r²SCAN+D4 gives zirconium monochloride (ZrCl) (space group R-3m) a bulk modulus of 37 GPa. r2SCAN gives MnFe3 (space group Pm-3m) a largest atomic moment of 3.72 μB, a magnetisation of 0.71 T, a size of the spin polarisation at Fermi level of 86 % and a lead of parallel spins over the best other order of -23 meV per magnetic atom. r²SCAN+U, with HSE06's ε∞ predicts that Ni3V2O8 (space group Cmce) has a highest vibration at Γ, with the longitudinal shift of 934 cm⁻¹. In the lab, KNbSe2 (P63/mmc) shows a volume of 22.34 Å³/atom (diffraction). r²SCAN+rVV10 gives KNbSe2 (space group P63/mmc) a volume of 23 Å³/atom.